With DFT-PBEsol, we obtain for the magnesium cadmium telluride MgCdTe2 (space group I-42d) a volume of 34 Å³/atom.
With PET-OMat-S (machine-learned potential), we obtain for Ag2 Ge1 S4 Zn1 (space group I-4) (+0.75% (001) biaxial strain) a volume of 22 Å³/atom.
With DFT-PBEsol, we obtain for the lutetium platinum cobalt carbide Lu2PtCoC2 (space group Pmmm) a volume of 15 Å³/atom.
Calculations on the barium titanium oxide BaTi2O5 (space group C2/m) (-1.5% (001) biaxial strain) with DFT-PBE yield a volume of 13 Å³/atom. Experiment gives unstrained BaTi2O5 (C2/m) a volume of 12.68 Å³/atom (diffraction).
Calculations on B1 In1 P2 (space group R3m) with DFT-PBE yield a volume of 19 Å³/atom.
Calculations on S1 Se3 Ti1 W1 (space group P3m1) with GFN1-xTB (tight binding) yield a volume of 18 Å³/atom.
Calculations on the hafnium niobium nitride Hf4NbN5 (space group I4/mmm) with DFT (r2SCAN) yield a volume of 11 Å³/atom.
Calculations on the indium gallium aluminum arsenide InGa2Al2As5 (space group I-4m2) (+3% (001) biaxial strain) with DFT-PBEsol yield a volume of 24 Å³/atom.
With GFN1-xTB (tight binding), we obtain for β-Si3N4 (space group P63/m) (+2% biaxial strain in the (10-10) plane) a volume of 12 Å³/atom. In the lab, unstrained Si3N4 (P63/m) shows a volume of 10.40 Å³/atom (295 K, diffraction).
With MS2, we obtain for simple cubic Sb a volume of 28 Å³/atom. Experiment gives it a volume of 31.55 Å³/atom (diffraction).
With DFT-PBE, we obtain for SiO2 (space group C2221) a volume of 16 Å³/atom. In experiments on it, the volume is 15.08 Å³/atom (diffraction).
With PET-OMat-S (machine-learned potential), we obtain for O6 Sb1 Sr2 V1 (space group P4/mmm) a volume of 13 Å³/atom.
Calculations on S1 Se1 Zn2 (space group P-4m2) (-1.6% (001) biaxial strain) with Stillinger-Weber (force field) yield a volume of 21 Å³/atom.
With DFT (r2SCAN), we obtain for AgCu2Al3 intermetallic (space group Fmm2) a volume of 15 Å³/atom.
Calculations on the strontium palladium oxide Sr2PdO3 (space group Immm) with PET-OMat-S (machine-learned potential) yield a volume of 16 Å³/atom. Experimentally, it has a volume of 15.05 Å³/atom (diffraction).
With DFT-PBEsol, we obtain for Pt3NiSi4 (space group P21/m) a volume of 14 Å³/atom.
With MACE-MPA-0 (machine-learned potential), we obtain for LiZr2NiIn intermetallic (space group Cmmm) (+0.5% (001) biaxial strain) a volume of 19 Å³/atom.
Calculations on cubic antiperovskite Na3OCl (-2% (001) biaxial strain) with DFT (r2SCAN) yield a volume of 17 Å³/atom. In the lab, unstrained Na3OCl (Pm-3m) shows a volume of 18.18 Å³/atom (diffraction).
Calculations on Fe2CoNi intermetallic (space group P4/mmm) (+1% (100) biaxial strain) with PET-OMat-S (machine-learned potential) yield a volume of 11 Å³/atom.
With MACE-MPA-0 (machine-learned potential), we obtain for Br1 K1 P1 Ti1 (space group R3m) a volume of 25 Å³/atom.
Calculations on hexagonal ZnTe (space group P6_3mc) with PBE+D3(BJ) yield a volume of 29 Å³/atom. When it is measured, the volume is 27.59 Å³/atom (diffraction).
With DFT-PBEsol, we obtain for the tantalum niobium nitride Ta2NbN3 (space group Imm2) (-2.25% [010] uniaxial strain) a volume of 11 Å³/atom.
Calculations on the lead zirconium tin oxide Pb2ZrSnO6 (space group Fm-3m) with DFT-PBEsol yield a volume of 14 Å³/atom.
Calculations on the hafnium tin oxide Hf3SnO8 (space group C222) with DFT-PBEsol yield a volume of 14 Å³/atom.